Computed values

Formula; Symmetry; Case; Theory; Remark; Highest optical phonon frequency at Γ [cm-1]; measured
VTiGe4; C2/m; -; PET-OMAD-S (machine-learned potential); without LO-TO splitting; 264; -
tetragonal Ga2SiS; #122; -; PBEsol; without LO-TO splitting; 402; -
rhombohedral Pt-Ni-Al compound Pt2NiAl3; #160; +0.5% equibiaxial strain in (11-20); PBEsol; without LO-TO splitting; 325; -
Ba2GeO4; I4/mmm; -1% uniaxial strain along [001]; rigid-ion Morse (force field); without LO-TO splitting; 678; -
LaN; F-43m; -; PET-MAD-S 1.6 (machine-learned potential); without LO-TO splitting; 377; -
rock-salt InN; -; [110] axis strained uniaxially by -3%; optB88-vdW; without LO-TO splitting; 300; InN (F-43m): highest zone-centre phonon = 457 cm⁻¹ (film, Raman scattering)
rhombohedral Ba-Co-Ga compound Ba2CoGa; #160; [11-20] axis strained uniaxially by +0.5%; r2SCAN; without LO-TO splitting; 186; -
tetragonal Ag-Zn compound Ag2Zn; #139; -; PBEsol; without LO-TO splitting; 175; -
CoCN2; P63/mmc; -1% biaxial strain in the (0001) plane; r2SCAN; without LO-TO splitting; 1990; -
Hg4LaCd; P4/mmm; -; HSE06; without LO-TO splitting; 105; -
orthorhombic Ga2STe2; #44; under an applied pressure of 4 GPa; PBEsol; without LO-TO splitting; 374; -
ScCu2Al; Fm-3m; -; PBEsol; without LO-TO splitting; 288; -
tetragonal La-Ag-Al compound LaAg2Al2; #139; under an applied pressure of 3 GPa; HSEsol; without LO-TO splitting; 367; -
rhombohedral gold yttrium telluride AuYTe2; #160; same cell size and shape as AgYTe2; r²SCAN+D3(BJ); without LO-TO splitting; 219; -
stannite-type Cu2MnSnS4; -; +1.5% equibiaxial strain in (110); PET-OMat-S (machine-learned potential); without LO-TO splitting; 310; -
tetragonal Ti3MoC2N2; #99; -; PBEsol; without LO-TO splitting; 653; -